First-principles data

compound; symmetry; method; result; measured
Mg4TeSe3; R3m, No. 160; HSE06; calculated least direct gap 2.43 eV; -
ZnCd4Te5; I-4, No. 82; HSE06; "calculated least direct gap 1.69 eV; calculated band gap with spin-orbit coupling 1.39 eV"; "Cd0.8Zn0.2Te (alloy, F-43m): optical gap 1.57 eV (300 K, transmission cut-on energy, optical transmission); ZnCd4Te5 (alloy, F-43m): band gap 1.57 eV (300 K, optical transmission cut-on)"
Cs2GeI4; I4/mmm, No. 139; HSE06+D3; "calculated least direct gap 1.23 eV; calculated band gap with spin-orbit coupling 1.09 eV; density 4.51 g/cm³; energy above competing phases 9 meV/atom"; -
WLu2O6; P2/c, No. 13; HSE06; calculated least direct gap 4.75 eV; -
LaO3; Cmcm, No. 63; HSE06; calculated least direct gap 1.46 eV; -
GeAs4S8; F-43m, No. 216; HSE06; "calculated least direct gap 2.07 eV; calculated band gap with spin-orbit coupling 1.44 eV"; -
Hf4BaN6; C2/m, No. 12; HSE06; "calculated least direct gap 2.31 eV; calculated band gap with spin-orbit coupling 2.23 eV"; -
InAsTe3; P21/m, No. 11; HSE06; "calculated least direct gap 0.46 eV; calculated band gap with spin-orbit coupling 0.13 eV"; -
Cu2Ba2O3; C2/m, No. 12; r²SCANh; "calculated least direct gap 3.31 eV; calculated band gap with spin-orbit coupling 3.09 eV; density 5.06 g/cm³; energy above competing phases 22 meV/atom"; -
CrHg8Ag16Si7O32; P1, No. 1; HSE06; calculated least direct gap 1.31 eV; -
NaBiF6; R-3; HSE06; "calculated least direct gap 5.34 eV; calculated band gap with spin-orbit coupling 5.32 eV"; -
VCs2Se3; Cmcm, No. 63; HSE06; "calculated least direct gap 1.43 eV; calculated band gap with spin-orbit coupling 1.38 eV"; -
UK2TeO7; P21/c, No. 14; HSE06; "calculated least direct gap 4.01 eV; calculated band gap with spin-orbit coupling 3.77 eV"; -
ZnMgSeS; R3m, No. 160; HSE06; calculated least direct gap 3.04 eV; -
PbBiO5As; C2/m, No. 12; HSE06; calculated least direct gap 3.79 eV; -
IrScO3; Pnma, No. 62; HSE06; calculated least direct gap 3.25 eV; -